HSE06 predicts that orthorhombic LiGaSe$_2$ (LGSe) (Pna2$_1$) has an electronic permittivity of 5.15, a refractive index of 2.27, a birefringence of 0.052, a reflectance below the gap of 0.151 and an electronic polarisability of 13.0 Å³ per formula unit.
r2SCAN and r2SCAN+rVV10 gives BeSnSb2 (I-42d) an electronic permittivity of 14.0, an ionic permittivity of 1.00, a refractive index of 3.74, a birefringence of 0.151, a reflectance below the gap of 0.334 and an electronic polarisability of 21.6 Å³ per formula unit.
HSE06 predicts that trigonal AgSbP$_2$O$_8$ (P-3) has an electronic permittivity of 2.97, a refractive index of 1.72, a birefringence of 0.026, a reflectance below the gap of 0.071 and an electronic polarisability of 14.3 Å³ per formula unit.
r2SCAN and HSE06 predicts that trigonal PdSb$_2$O$_6$ (P-31m) has an electronic permittivity of 4.48, an ionic permittivity of 5.09, a refractive index of 2.12, a birefringence of 0.095, a reflectance below the gap of 0.128 and an electronic polarisability of 14.2 Å³ per formula unit.
HSE06 predicts that SrCoF4 (I41/a) has an electronic permittivity of 2.20, a refractive index of 1.48, a birefringence of 0.002, a reflectance below the gap of 0.038 and an electronic polarisability of 5.87 Å³ per formula unit. In the lab, SrCoF4 (phase not stated) shows a refractive index of 1.496 (at 589 nm, greatest principal value).
r2SCAN gives tetragonal PbK$_2$P$_4$O$_{12}$ (I-4) an electronic permittivity of 2.61, an ionic permittivity of 6.97, a refractive index of 1.62, a birefringence of 0.006, a reflectance below the gap of 0.055 and an electronic polarisability of 23.6 Å³ per formula unit.
HSE06 gives tetragonal SnGaAgS$_4$ (I-4) an electronic permittivity of 5.67, a refractive index of 2.38, a birefringence of 0.007, a reflectance below the gap of 0.167 and an electronic polarisability of 24.0 Å³ per formula unit.
r2SCAN and r2SCAN+rVV10 gives tetragonal Al$_2$SbAs (P-4m2) an electronic permittivity of 9.36, an ionic permittivity of 1.70, a refractive index of 3.06, a birefringence of 0.034, a reflectance below the gap of 0.257 and an electronic polarisability of 18.2 Å³ per formula unit.
HSE06 predicts that CuTaF6 (R-3) has an electronic permittivity of 2.66, a refractive index of 1.63, a birefringence of 0.042, a reflectance below the gap of 0.058 and an electronic polarisability of 9.52 Å³ per formula unit.
r2SCAN predicts that tetragonal CdBeSi$_2$As$_4$ (I-4) has an electronic permittivity of 10.7, an ionic permittivity of 1.65, a refractive index of 3.27, a birefringence of 0.054, a reflectance below the gap of 0.283 and an electronic polarisability of 31.2 Å³ per formula unit.
PBEsol+U gives EuMg<sub>2</sub>Sb<sub>2</sub> (P-3m1) an electronic permittivity of 11.3, an ionic permittivity of 6.05, a refractive index of 3.37, a birefringence of 0.018, a reflectance below the gap of 0.294 and an electronic polarisability of 26.8 Å³ per formula unit.
HSE06 predicts that monoclinic PtSe$_2$O$_5$ (C2/c) has an electronic permittivity of 4.01, a refractive index of 2.00, a birefringence of 0.196, a reflectance below the gap of 0.111 and an electronic polarisability of 13.8 Å³ per formula unit.
HSE06 gives monoclinic PtCuTeO$_6$ (C2/c) an electronic permittivity of 5.01, a refractive index of 2.24, a birefringence of 0.352, a reflectance below the gap of 0.146 and an electronic polarisability of 13.9 Å³ per formula unit.
r2SCAN+U and HSE06 gives CrTiF5 (C2/m) (remark: has imaginary modes) an electronic permittivity of 2.29, an ionic permittivity of 3.18, a refractive index of 1.51, a birefringence of 0.052, a reflectance below the gap of 0.042 and an electronic polarisability of 7.25 Å³ per formula unit.
r2SCAN gives orthorhombic PtAgPS$_2$ (Cmc2$_1$) an electronic permittivity of 14.0, an ionic permittivity of 2.99, a refractive index of 3.74, a birefringence of 0.275, a reflectance below the gap of 0.334 and an electronic polarisability of 17.8 Å³ per formula unit.
r2SCAN predicts that trigonal Ta$_4$Sr$_5$O$_{15}$ (P-3m1) (remark: has imaginary modes) has an electronic permittivity of 4.21, a refractive index of 2.05, a birefringence of 0.096, a reflectance below the gap of 0.119, an electronic polarisability of 39.5 Å³ per formula unit and a highest polar longitudinal frequency of 901 cm-1.
r2SCAN predicts that Bi4Ti3O12 (I4/mmm) (remark: has imaginary modes) has an electronic permittivity of 6.94, a refractive index of 2.63, a birefringence of 0.148, a reflectance below the gap of 0.202, an electronic polarisability of 37.7 Å³ per formula unit and a highest polar longitudinal frequency of 834 cm-1. As measured, Bi4Ti3O12 (phase not stated) has a refractive index of 2.6725 (at 589 nm).
r2SCAN predicts that tetragonal BeCN$_2$ (I-4m2) has an electronic permittivity of 3.49, an ionic permittivity of 2.91, a refractive index of 1.87, a birefringence of 0.648, a reflectance below the gap of 0.092 and an electronic polarisability of 4.09 Å³ per formula unit.
HSE06 predicts that rhombohedral AgYTeS (R-3m) has an electronic permittivity of 7.73, a refractive index of 2.78, a birefringence of 0.064, a reflectance below the gap of 0.222 and an electronic polarisability of 16.8 Å³ per formula unit.
r2SCAN predicts that fluorite thoria has an electronic permittivity of 4.51, an ionic permittivity of 16.1, a refractive index of 2.12, a birefringence of 0.000, a reflectance below the gap of 0.129 and an electronic polarisability of 5.66 Å³ per formula unit. When it is measured, the electronic permittivity is 4.7 (295 K, infrared ellipsometry) and the refractive index is 2.2 (thorianite, at 589 nm).
r2SCAN and r2SCAN+rVV10 gives C14H8N2O6U (P-1) an electronic permittivity of 3.86, an ionic permittivity of 1.39, a refractive index of 1.96, a birefringence of 0.842, a reflectance below the gap of 0.106 and an electronic polarisability of 38.9 Å³ per formula unit.
HSE06 gives Na2Zn(SeO4)2·2H2O (P-1) an electronic permittivity of 2.61, a refractive index of 1.62, a birefringence of 0.051, a reflectance below the gap of 0.056 and an electronic polarisability of 17.0 Å³ per formula unit.
r2SCAN+rVV10 and PBEsol+U predicts that monoclinic CrPSeS$_3$ (C2/m) has an electronic permittivity of 7.86, an ionic permittivity of 1.72, a refractive index of 2.80, a birefringence of 0.866, a reflectance below the gap of 0.225 and an electronic polarisability of 21.3 Å³ per formula unit.
HSE06 gives Cu2MnSnSeS3 (Cm) an electronic permittivity of 7.17, a refractive index of 2.68, a birefringence of 0.119, a reflectance below the gap of 0.208 and an electronic polarisability of 27.1 Å³ per formula unit.
HSE06 predicts that orthorhombic Sn$_2$CaSe$_3$ (Immm) has an electronic permittivity of 15.0, a refractive index of 3.87, a birefringence of 1.017, a reflectance below the gap of 0.348 and an electronic polarisability of 31.6 Å³ per formula unit.
r2SCAN+U gives delafossite CoCuO$_2$ (R-3m) an electronic permittivity of 9.12, an ionic permittivity of 1.58, a refractive index of 3.02, a birefringence of 0.309, a reflectance below the gap of 0.253 and an electronic polarisability of 6.84 Å³ per formula unit.
r2SCAN and r2SCAN+rVV10 predicts that spinel CdLu$_2$Se$_4$ has an electronic permittivity of 6.52, an ionic permittivity of 6.69, a refractive index of 2.55, a birefringence of 0.000, a reflectance below the gap of 0.191 and an electronic polarisability of 29.4 Å³ per formula unit.
HSE06 gives RbGa3(SeO3)2F6 (P63mc) an electronic permittivity of 2.49, a refractive index of 1.58, a birefringence of 0.059, a reflectance below the gap of 0.050 and an electronic polarisability of 20.8 Å³ per formula unit.
HSE06 gives cubic AlGa$_3$Sb$_4$ (P-43m) an electronic permittivity of 12.7, a refractive index of 3.56, a birefringence of 0.000, a reflectance below the gap of 0.315 and an electronic polarisability of 43.5 Å³ per formula unit.
r2SCAN+U and HSE06 predicts that monoclinic Mn$_3$Zn$_2$O$_8$ (C2/m) has an electronic permittivity of 5.65, an ionic permittivity of 8.36, a refractive index of 2.38, a birefringence of 0.432, a reflectance below the gap of 0.166 and an electronic polarisability of 19.3 Å³ per formula unit.
r2SCAN+U and HSE06 predicts that CrBO3 (R-3c) has an electronic permittivity of 4.06, an ionic permittivity of 3.83, a refractive index of 2.02, a birefringence of 0.091, a reflectance below the gap of 0.113 and an electronic polarisability of 5.23 Å³ per formula unit.
r2SCAN+U and HSE06 predicts that BaMnSi3O9 (P-6c2) has an electronic permittivity of 3.19, an ionic permittivity of 5.35, a refractive index of 1.78, a birefringence of 0.048, a reflectance below the gap of 0.079 and an electronic polarisability of 18.2 Å³ per formula unit.